Calculated properties

Experimentally, Cu2GeSe3 (Imm2) has a band gap of 0.78 eV. Calculations on orthorhombic copper germanium selenide with r²SCAN yield a calculated energy band gap of 0.00 eV.